Bi (space group P4/nmm, no. 129) | GGA-PBEsol | lattice parameter along the a axis: 4.543 Å | c: 3.224 Å | crystal density: 10.43 g/cm³ | avg. NN distance r$_{NN}$: 3.224 Å | shortest bond length from Bi to its first coordination sphere: 3.224 Å | maximum distance from Bi to its first-shell neighbors: 3.224 Å; vs experimental value: Bi (native bismuth, R-3m): density = 9.8 g/cm³
antifluorite Na$_2$Te | LDA | volume per atom: 30.1 Å^3/atom; vs experimental value: volume = 32.42 Å³/atom (diffraction)
VSnS$_4$ (space group P2/m, no. 10), +1.5% biaxial strain in the (100) plane | PBE+D3(BJ) (remark: not the ground state) | net spin moment: 0.00 μB/atom
SnSc$_2$Te$_4$, two-dimensional crystal | LDA | IP: 5.14 eV
SnO2, sheet | GGA-PBEsol | ΔH$_f$: -1.58 eV atom⁻¹
LaAgTa$_2$O$_7$ (space group I$\bar{4}$m2, no. 119), -3% uniaxial strain along [110], other dimensions held | r2SCAN+D3(BJ) | conduction-band effective mass: 0.54 m_0
ZrCo$_6$Ge$_6$ (space group P6/mmm, no. 191) | GGA-PBE | volume per atom: 13.3 Å^3/atom; vs experimental value: volume = 13.32 Å³/atom (diffraction)
Tb$_2$Fe$_3$MnGe$_4$ (space group P$\bar{4}$m2, no. 115) | GGA-PBE | volume per atom: 16.4 Å^3/atom